compound  symmetry  functional  remark  result  measured
BaSm2CuO5  Pnma  revPBE  -  cell volume per atom 15.2 A^3/atom  volume = 14.42 Å³/atom (diffraction)
Ba4Ga4SnSe12  P-42_1c  B3LYP  -  calculated smallest direct gap 2.54 eV  band gap = 2.16 eV (tetragonal)
Na3MoO4Cl  P4/nmm  DFT (r2SCAN)  -  cell volume per atom 16.5 A^3/atom  volume = 16.66 Å³/atom (296 K, diffraction)
Ag7PbP3S12  P2_1/c  revTPSS  it relaxed far from the starting structure  formation energy from the elements -0.16 eV per atom  -